MoCuZn2 in P4/mmm, no. 123 was studied in PET-OMAD-S (machine-learned potential), where its C44 equals 93.08 GPa, its Hill-averaged Poisson ratio equals 0.377, its longitudinal acoustic velocity (polycrystalline average) equals 4.860 km s⁻¹, its shear sound speed (polycrystalline) equals 2.163 km s⁻¹ and its Debye characteristic temperature from elastic data equals 306.9 K. As measured, unstrained Cu2GeS3 (Cc) has a band gap of 1.65 eV (powder, 295 K, quantum-efficiency edge). monoclinic Cu2GeS3 in Cc (+1.6% uniaxial strain along [001]) was studied in HISS, where its calculated Eg equals 1.9 eV. AcKSe2 in R-3m, no. 166 ((0001)-plane biaxial strain: -2%) was studied in r²SCAN, where its static dielectric constant equals 11. Within TPSSh, ordered Hg0.25Zn0.75Se0.5Te0.5 in P3m1, no. 156 (-1.5% [11-20] uniaxial strain) is found to have a calculated lowest direct bandgap of 0.350 eV. W3Ta in P4/mmm, no. 123 was studied in TM, where its near-Fermi-level density of states (DOS, window half-width ≈ 0.2 eV) equals 0.352 states/eV per atom and its average electron speed at the Fermi level equals 7.637 10⁵ m/s. Within PBEsol, BaAg2TiF8 in P2/m (+0.75% biaxial strain in the (100) plane) is found to have a ΔE vs. the undeformed cell of 0.366 meV per atom and an avg. in-plane stress (+ = tension) of 0.543 GPa. Cs3AgO in P6_3/mmc, no. 194 was studied in EV93, where its orientationally averaged electronic relative permittivity εr,∞ equals 4.748 and its n∞ (orientational average) equals 2.179. Within PET-MAD-S 1.6 (machine-learned potential), Mg3HgZn4S8 in P3m1 is found to have a C44 of 19.77 GPa, a Hill-averaged Poisson ratio of 0.336, a longitudinal acoustic velocity (polycrystalline average) of 5.035 km s⁻¹, a shear sound speed (polycrystalline) of 2.500 km s⁻¹ and a Debye characteristic temperature from elastic data of 300.3 K. Within optB88-vdW, RbLi2CuS2 in I4/mmm, no. 139 (remark: without LO-TO splitting) is found to have a maximum zone-center phonon frequency (no LO-TO splitting) of 415 cm⁻¹. Within PBEsol+D3(BJ), In4AlGaAs4Sb2 in P1, no. 1 (remark: doubtful: it includes the strain energy of another functional's geometry) is found to have a ΔE_mix vs. Cm In2AlAs2Sb and Cm In2GaAs2Sb of 0.077 meV per atom. Within PET-OMat-S (machine-learned potential), CaCu2SiP in I4mm, no. 107 is found to have a lowest ω_opt(Γ) (< 0 if imaginary) of 93.89 cm⁻¹. Within vdW-DF-cx, BaCo2B2 in I4/mmm, no. 139 is found to have a near-Fermi-level density of states (DOS, window half-width ≈ 0.2 eV) of 0.371 states/eV per atom. Within HSE06, In2Al2PBi3 in R3m is found to have a calculated Eg of 0.0 eV. Fe2Ni3Pd in P4/mmm was studied in PBEsol+SOC, where its magnetization M equals 1.2 μ_B/atom. Within r2SCAN+rVV10, PbLa2SnO6 in R3, no. 146 is found to have a ΔHf of -2.6 eV/atom. Within SevenNet-0 (machine-learned potential), CsKS2 in Imm2 (remark: without LO-TO splitting) is found to have a maximum zone-center phonon frequency (no LO-TO splitting) of 487 cm⁻¹. In experiments on unstrained SiC (6-layer polytype, P63mc), the volume is 10.36 Å³/atom (diffraction). Within GFN1-xTB (tight binding), 6H-silicon carbide in P6_3mc, no. 186 ((10-10)-plane biaxial strain: +0.5%) is found to have an atomic volume of 11 Å³ per atom. Within TM, CaMgSeS in Amm2, no. 38 (remark: doubtful: the cell and its end members may not have kept one structure) is found to have a ΔE_mix vs. Cmcm CaMgS2 and Cmcm CaMgSe2 of 17.50 meV per atom. HgAu5Cu2 in I4/mmm, no. 139 was studied in r2SCAN+SOC, where its atomic volume equals 16 Å³ per atom. Li2Ba2ZrS5 in C2/m, no. 12 was studied in HSE06, where its calculated Eg equals 1.9 eV. Within optB86b-vdW, ZrSn2S6 in C2/m, no. 12 is found to have a harmonic mean of the directional hole effective masses of 0.478 m0. When ScAlO3 (perovskite, Pnma) is measured, the density is 4.28 g/cm³. ScAlO3 (scandium aluminate) in P2_1/m, no. 11 was studied in r²SCAN, where its lattice parameter a equals 5.157 Å, its b lattice parameter equals 3.236 Å, its c-axis lattice parameter equals 7.434 Å, its theoretical density equals 3.364 g/cm3, its average nearest-neighbor distance ⟨dNN⟩ equals 1.847 Å and its conventional-cell β equals 107.4 deg. Sn11C in P3m1, no. 156 was studied in HSEsol, where its calculated Eg equals 0.0 eV. CGe2Si7 in R3m, no. 160 was studied in PBEsol, where its Debye characteristic temperature from elastic data equals 529.2 K.